First-principles data

Within PBE+D3, celestine (strontium sulphate) is found to have a lattice constant a of 8.373 Å, a lattice constant b of 5.385 Å and a lattice constant c of 6.904 Å. Measurements on SrSO4 (Pnma) find a = 8.377, b = 5.35, c = 6.873 Å (diffraction, on the paper's own axes). tetragonal CsPb2Br5 was studied in HSE06, corrected for spin-orbit coupling, where its theoretical band gap equals 3.35 eV. Measurements on it find an optical gap of 3.26 eV (tetragonal, powder, UV-visible absorption spectroscopy). La3Ni (Pnma, #62) was studied in rVV10, where its lattice constant a equals 7.234 Å, its lattice constant b equals 10.293 Å and its lattice constant c equals 6.640 Å. Cs2Cd3Te4 (Ibam, #72) was studied in PBE, where its volume equals 40.6 Å³/atom. Experimentally, Cs2Cd3Te4 (Ibam) has a volume of 37.08 Å³/atom (diffraction). Within revPBE+D3, double perovskite barium zinc tungstate (remark: of the electrons alone, at long wavelengths) is found to have a refractive index of 2.21 and a birefringence of 0.000. YbPO4 (I41/amd) was studied in optB86b-vdW, where its magnetic moment equals 0.17 μB/atom. Ba3Ho2P4S16 (Pbcn) was studied in BEEF-vdW (remark: 4f levels left out), where its theoretical least direct gap equals 2.50 eV. Within HSE06, KAg2PS4 (I-42m, #121) (r²SCAN-relaxed geometry) is found to have a theoretical band gap of 2.28 eV. In the lab, it shows an optical gap of 2.92 eV (at an unstated temperature, from a Tauc plot). huanzalaite (magnesium wolframate) was studied in vdW-DF-cx, where its elastic constant C33 equals 277 GPa, its elastic constant C44 equals 75.4 GPa and its elastic constant C66 equals 46.0 GPa. Within PBEsol, LiEuPSe4 (Ama2, #40) is found to have a lattice constant a of 9.642 Å, a lattice constant b of 9.727 Å and a lattice constant c of 7.216 Å. Experiment gives it a = 10.559, b = 10.415, c = 6.492 Å (crystal structure refinement, on the paper's own axes). Within revPBE, hexagonal phosphorus(V) oxide (R3c, #161) is found to have a volume of 22.6 Å³/atom. When it is measured, the volume is 14.59 Å³/atom (diffraction). hcp technetium (P6_3/mmc, #194) was studied in HSEsol, where its bulk modulus equals 361 GPa. In the lab, it shows a bulk modulus of 281 GPa (hcp, polycrystal, 298 K). Within r²SCANh, zinc gallium oxide spinel (remark: the highest polar mode's) is found to have a TO phonon at Γ of 568 cm⁻¹. Within r2SCAN, gold is found to have a volume of 17.5 Å³/atom. Experiment gives Au (Fm-3m) a volume of 16.96 Å³/atom (diffraction). Within r²SCAN+rVV10 with independent particles and G0W0's gap, ZrSe3 (P21/m) (on the r2SCAN+rVV10 structure) (remark: at long wavelengths) is found to have a refractive index of 3.04 and a birefringence of 0.575. Within B3LYP, 1T-zirconium disulphide (remark: it relaxed far from the starting structure) is found to have a static dielectric constant of 22.7. Measurements on it find a static permittivity of 34.5 (CdI2 type, in the basal plane, 298 K, infrared reflectance).